Computed values

We ran LAK on Al3PAsSb in P3m1 and found that its hole eff. mass (directional harmonic avg.) is 0.271 m_e.
We ran SCAN on B6O in R-3m (-3% uniaxial strain along [0001]) and found that its electron effective mass m* is 0.34 m_e.
When a two-dimensional structure of MoTe₂ (+3.6% biaxial strain in its plane) is calculated with r2SCAN (remark: without LO-TO splitting), the highest-frequency Γ mode without LO–TO splitting is 284 cm^-1.
We ran HSE06@PBE on ordered In₀.₅Ga₀.₅N in No. 115 (-2% biaxial strain in the (001) plane) and found that its calculated band gap E_g is 1.18 eV. Experiment gives In0.5Ga0.5N (alloy, wurtzite, P63mc) a band gap of 1.75 eV (film, 295 K, optical absorption).
We ran PET-MAD-S 1.6 (machine-learned potential) on ordered Sn₂.₅Ge₀.₅C₂ in No. 44 and found that its Θ_D (elastic) is 392.0 K.
We ran RPBE on Sn₂SiGe₃ in No. 44 (+1% biaxial strain in the (001) plane, other dimensions held) and found that its DOS within ~0.2 eV of E_F is 0.047 states/eV per atom.
When a sheet of NbWTe3S is calculated with rev-vdW-DF2, the E_vac − E_F is 5.05 eV.
We ran PBEsol on NaCl-type SnAs and found that its volume is 23.4 Å³/atom.
When ScAsO₄ in No. 82 is calculated with PBEsol, the D_calc is 2.243 g/cm3, the avg. NN distance r_NN is 1.740 angstrom, the a is 5.726 angstrom and the c-axis length is 8.302 angstrom.
When Fe₅Co₂Pt₂Ni in No. 123 (+2% uniaxial strain along [110]) is calculated with r2SCAN, the DOS within ~0.2 eV of E_F is 0.611 states/eV per atom, the spin polarisation of the electronic states near the Fermi level is -56.91 % and the maximum local spin moment is 3.101 Bohr magnetons.
When TiWAl₂Ru₂ in No. 44 is calculated with PBE, the E_f is -0.24 eV atom⁻¹.
When ordered NiGe₀.₅Si₀.₅ in No. 31 (+2% biaxial strain in the (010) plane) is calculated with PBE, the volume is 13.3 Å³/atom.
We ran PBE+U on RbFeVF₆ in No. 74 and found that its a is 7.321 angstrom, its cell parameter along the b axis is 7.665 angstrom and its c-axis length is 10.66 angstrom.
When a two-dimensional structure of ordered GeS₀.₅Se₀.₅ is calculated with PBE, the a is 3.845 angstrom, the avg. NN distance r_NN is 2.470 angstrom and the geometric thickness (center to center of the outermost atoms) is 2.500 angstrom.
We ran PBE on HfMgZn₄ in No. 51 (+0.75% biaxial strain in the (001) plane) and found that its DOS within ~0.4 eV of E_F is 0.493 states/eV per atom, its strain-induced change in total energy is 0.844 meV/atom and its half-trace of the in-plane stress tensor (compression negative) is 1.188 GPa.
We ran r2SCAN on Zr2N2O in P21/m (remark: without LO-TO splitting) and found that its highest-frequency Γ mode without LO–TO splitting is 683 cm^-1.
When a two-dimensional structure of HfSTe (+1% biaxial strain in its plane) is calculated with PBEsol, the avg. NN distance r_NN is 2.646 angstrom, the geometric thickness (center to center of the outermost atoms) is 3.177 angstrom, the shortest S–X distance (X in the first shell) is 2.528 angstrom and the longest S bond length in the first coordination shell is 2.528 angstrom.
When Mo2Se3Te in P3m1 (+1.6% biaxial strain in the (0001) plane) is calculated with LDA, the volume is 20.8 Å³/atom.
When Co in Fm-3m (+1.2% biaxial strain in the (001) plane) is calculated with PBE, the calculated band gap E_g is 0.00 eV. Experimentally, unstrained Co (A1, Fm-3m) has a band gap of 0 eV (metallic, no gap).
When TaNb3P4 in C2/m is calculated with PBEsol, the E_f is -0.65 eV atom⁻¹.
We ran PBEsol on ordered Hf₀.₇₅Zr₀.₂₅O₂ in No. 121 (remark: without LO-TO splitting) and found that its highest-frequency Γ mode without LO–TO splitting is 707 cm^-1.
We ran PBE on Y₁₁Co₄Bi₉ in No. 65 and found that its net spin moment is 0.00 μ_B/atom.
When TiTaAlC in No. 164 (P-3m1 order with 17% unlike pairs) is calculated with PBEsol, the DOS within ~0.4 eV of E_F is 0.342 states/eV per atom and the energy relative to the P-3m1 ordering with 0% unlike pairs is -13.82 meV/atom.
We ran r2SCAN on Sn₂HfSiO₈ in No. 160 and found that its volume is 25.5 Å³/atom.
We ran WC on RbKGeF₆ in No. 156 (remark: doubtful: it includes the strain energy of another functional's geometry) and found that its E_f is -2.75 eV atom⁻¹.
When a two-dimensional structure of GeC (+1.6% uniaxial strain along a shortest lattice vector, other dimensions held) is calculated with revPBE+D3(BJ), the strain-induced change in total energy is 5.257 meV/atom and the 2D uniaxial stress σ (positive in tension) is 2.323 N/m.
We ran GFN1-xTB (tight binding) on PbSi5C2Ge4 in Pm and found that its DOS within ~0.4 eV of E_F is 0.337 states/eV per atom.
When α-cristobalite SiO₂ in No. 92 (+2.4% biaxial strain in the (001) plane) is calculated with BKS (force field), the volume is 13.9 Å³/atom. As measured, unstrained SiO2 (P41212) has a volume of 14.36 Å³/atom (301 K, diffraction).
When ordered InTe₀.₅Se₀.₂₅S₀.₂₅ in No. 156 is calculated with PBE+D3(BJ), the G_VRH is 14.00 GPa, the isotropic Young's modulus in the Voigt–Reuss–Hill (VRH) scheme is 35.97 GPa, the elastic stiffness constant C11 is 57.75 GPa, the elastic stiffness constant C12 is 19.72 GPa, the elastic stiffness constant C13 is 17.16 GPa and the elastic stiffness constant C33 is 35.25 GPa.
We ran r2SCAN on Pb₂NiSe₂Te in No. 156 (remark: doubtful: it includes the strain energy of another functional's geometry) and found that its E_f is -0.32 eV atom⁻¹.
We ran SevenNet-l3i5 (machine-learned potential) on ZnHfO₃ in No. 161 and found that its bulk modulus B_0 is 146 GPa.
When Sr₂NbTiO₆ in No. 123 is calculated with PBEsol, the a is 5.591 angstrom, the c-axis length is 3.970 angstrom, the D_calc is 5.513 g/cm3, the avg. NN distance r_NN is 2.138 angstrom, the shortest Nb–X distance (X in the first shell) is 1.985 angstrom and the longest Nb bond length in the first coordination shell is 1.987 angstrom.